Calculated properties

With LAK, we obtain for intermetallic ZnY2Pd3 (P4/mmm, #123) ((001) biaxial strain, ε = +1%) (remark: doubtful: the k-mesh, or the interpolation on it, may be too coarse) a density of states within about 0.2 eV of the Fermi level of 0.460 states/eV per atom.
With hybrid DFT (HSE06), we obtain for Sc2NO (R-3m) a density of states within about 0.2 eV of the Fermi level of 0.216 states/eV per atom and a mean Fermi velocity of 8.124 10⁵ m/s.
Calculations on Mg4ZnGa (P4/mmm) with r2SCAN+D4 yield a density of states within about 0.2 eV of the Fermi level of 0.335 states/eV per atom.
Calculations on intermetallic Co4Cu3 (I4/mmm, #139) with mBEEF yield a density of states within about 0.2 eV of the Fermi level of 0.619 states/eV per atom, a spin polarisation near the Fermi level of -56.63 % and a largest spin moment on one atom of 1.764 μB.
Calculations on D019 Fe3Ga (P63/mmc, #194) ((0001) biaxial strain, ε = +1.5%) with AM05 yield a density of states within about 0.2 eV of the Fermi level of 0.606 states/eV per atom, a spin polarisation near the Fermi level of -23.75 % and a largest spin moment on one atom of 2.220 μB. As measured, unstrained Fe3Ga (Fm-3m) has an ordered moment of 1.7 μB (for Fe).
With OFR2, we obtain for NaS8 (Cm) (at 1.5 GPa) a density of states within about 0.2 eV of the Fermi level of 0.248 states/eV per atom.
Calculations on intermetallic URhGa5 (P4/mmm, #123) with hybrid DFT (HSE06) yield a density of states within about 0.2 eV of the Fermi level of 0.337 states/eV per atom.
Calculations on intermetallic Y3Pd2In3 (P-62m, #189) ((0001) biaxial strain, ε = -1.6%) with DFT (r2SCAN) yield a density of states within about 0.2 eV of the Fermi level of 0.614 states/eV per atom and a mean in-plane stress, positive in tension of -1.783 GPa.
With hybrid DFT (HSE06), we obtain for Y3Au2Ag3 (P-62m) (+3% uniaxial strain along [11-20]) a density of states within about 0.2 eV of the Fermi level of 0.384 states/eV per atom.
With DFT (PBEsol), we obtain for intermetallic MoAl2 (P6422, #181) a density of states within about 0.2 eV of the Fermi level of 0.761 states/eV per atom.
Calculations on hafnium zirconium nitride (Hf2Zr3N4) (P-3m1, #164) with rSCAN (remark: doubtful: the average over energy may be far from the value at the Fermi level itself, and can even change the other way) yield a density of states within about 0.2 eV of the Fermi level of 0.392 states/eV per atom.
Calculations on B2 TiRu (Pm-3m) (-0.75% uniaxial strain along [111]) with DFT (PBEsol) yield a density of states within about 0.2 eV of the Fermi level of 0.253 states/eV per atom, a mean Fermi velocity of 7.366 10⁵ m/s, an energy relative to the unstrained cell of 0.723 meV/atom and a uniaxial stress, positive in tension of -1.858 GPa.
With AM05, we obtain for palladium platinum telluride (Pd4PtTe) (C2/m, #12) a density of states within about 0.2 eV of the Fermi level of 0.841 states/eV per atom.
With DFT (PBEsol), we obtain for intermetallic NbW5Mo (Fmm2, #42) a density of states within about 0.2 eV of the Fermi level of 0.426 states/eV per atom, a shear modulus (Hill average) of 136.4 GPa, a Young's modulus (Hill average) of 354.6 GPa, a Poisson's ratio (Hill average) of 0.300, a longitudinal speed of sound in a polycrystal of 5.364 km/s and a transverse speed of sound in a polycrystal of 2.868 km/s.
Calculations on CrReO6 (P4/mmm) (on the lattice of CrMoO6) with LAK yield a density of states within about 0.2 eV of the Fermi level of 0.309 states/eV per atom.
Calculations on CrRuFeGa (F-43m) with WC yield a density of states within about 0.2 eV of the Fermi level of 0.882 states/eV per atom, a mean Fermi velocity of 1.523 10⁵ m/s, a spin polarisation near the Fermi level of 91.40 % and a largest spin moment on one atom of 1.293 μB.
Calculations on intermetallic Pt2Cu4Al (C2/m, #12) with DFT (PBEsol) yield a density of states within about 0.2 eV of the Fermi level of 0.346 states/eV per atom.
With SCAN, we obtain for calcium palladium copper phosphide (Ca2PdCuP2) (P-6m2, #187) a density of states within about 0.2 eV of the Fermi level of 0.209 states/eV per atom.
With DFT (LDA), we obtain for intermetallic RhGa2Al6 (P-62m, #189) a density of states within about 0.2 eV of the Fermi level of 0.271 states/eV per atom.
With BEEF-vdW, we obtain for lanthanum rhodium platinum silicide (La2RhPt3Si4) (P-4m2, #115) (remark: doubtful) a density of states within about 0.2 eV of the Fermi level of 0.577 states/eV per atom.
With LAK, we obtain for YTiVIr2 (I-4m2) (on the lattice of YTiNbIr2) a density of states within about 0.2 eV of the Fermi level of 0.694 states/eV per atom.
With AM05, we obtain for intermetallic MnPtCo4 (Cmmm, #65) a density of states within about 0.2 eV of the Fermi level of 0.872 states/eV per atom, a spin polarisation near the Fermi level of -41.16 % and a largest spin moment on one atom of 3.213 μB.
Calculations on phi-AgIn2 (I4/mcm, #140) with WC yield a density of states within about 0.2 eV of the Fermi level of 0.409 states/eV per atom.
With r2SCAN+rVV10, we obtain for La2NiPdZn (Imm2) a density of states within about 0.2 eV of the Fermi level of 0.746 states/eV per atom.
Calculations on intermetallic Mn2In3 (P4/m, #83) with DFT (PBEsol) (remark: not the ground state) yield a density of states within about 0.2 eV of the Fermi level of 0.601 states/eV per atom, a spin polarisation near the Fermi level of -28.57 %, a shear modulus (Hill average) of 32.88 GPa, a Young's modulus (Hill average) of 85.62 GPa, an elastic constant C11 of 113.5 GPa and an elastic constant C12 of 56.24 GPa.
With PBEsol+SOC, we obtain for intermetallic LaCo2Ga (P63/mmc, #194) (remark: doubtful) a density of states within about 0.2 eV of the Fermi level of 1.329 states/eV per atom.
Calculations on tin cadmium mercury selenide (Sn2CdHgSe4) (P2/m, #10) (in the unit cell of Sn2CdHgS4) with BLYP yield a density of states within about 0.2 eV of the Fermi level of 0.191 states/eV per atom.
Calculations on Pd3Ga (P63/mmc) with r2SCAN+rVV10 yield a density of states within about 0.2 eV of the Fermi level of 0.790 states/eV per atom.
With DFT (PBEsol), we obtain for BaCaTaNbO6 (F-43m) (on the lattice of BaSrTaNbO6) a density of states within about 0.2 eV of the Fermi level of 0.259 states/eV per atom.
Calculations on hafnium zirconium nitride (Hf3ZrN4) (Pm-3m, #221) with LAK yield a density of states within about 0.2 eV of the Fermi level of 0.309 states/eV per atom.
Calculations on hafnium tantalum tin selenide (HfTaSnSe6) (P3m1, #156) with rev-vdW-DF2 yield a density of states within about 0.2 eV of the Fermi level of 0.288 states/eV per atom.
Calculations on magnesium yttrium nickel silicide (MgY2Ni4Si3) (P-4m2, #115) ((110) biaxial strain, ε = +1%) with revTPSS yield a density of states within about 0.2 eV of the Fermi level of 0.672 states/eV per atom.